SrPbRu₂O₆ (P4/mmm) by LAK -> average volume per atom 13 Å^3/atom
ordered In₀.₅Ga₀.₅N (R3m) by SevenNet-0 (machine-learned potential) -> average volume per atom 14 Å^3/atom
spinel ZnSc₂O₄ by DFT (r2SCAN) -> average volume per atom 12 Å^3/atom
Sn₂TiTaO₆ (Pmm2) by r2SCAN+rVV10 -> average volume per atom 13 Å^3/atom
Hg4Se3S (P-43m) by PET-OMat-S+D3(BJ) (machine-learned potential) -> average volume per atom 29 Å^3/atom
FeCoGa2 (P4/mmm) by SevenNet-l3i5 (machine-learned potential) -> average volume per atom 12 Å^3/atom
Sr₂NI (R3̄m) by SevenNet-0 (machine-learned potential) -> average volume per atom 28 Å^3/atom; vs experimental value: volume 26.83 Å³/atom (diffraction)
Ga₂NAs (Cm), under biaxial strain of +1% in the (001) plane by DFT (PBEsol) -> average volume per atom 17 Å^3/atom
1T-HfSe₂, under biaxial strain of -3% in the (0001) plane by rev-vdW-DF2 -> average volume per atom 24 Å^3/atom
KTaO₃ (Cmcm) by MACE-MPA-0 (machine-learned potential) -> average volume per atom 21 Å^3/atom; vs experimental value: KTaO3 (Pm-3m): volume 12.69 Å³/atom (298 K, diffraction)
Ni4GeSi3 (R3), +3% biaxial strain in the (0001) plane by DFT (PBEsol) -> average volume per atom 12 Å^3/atom
klockmannite CuSe (P63/mmc), +1.5% biaxial strain in the (0001) plane by DFT (r2SCAN) -> average volume per atom 20 Å^3/atom; vs experimental value: unstrained CuSe (P63/mmc): volume 19.31 Å³/atom (diffraction)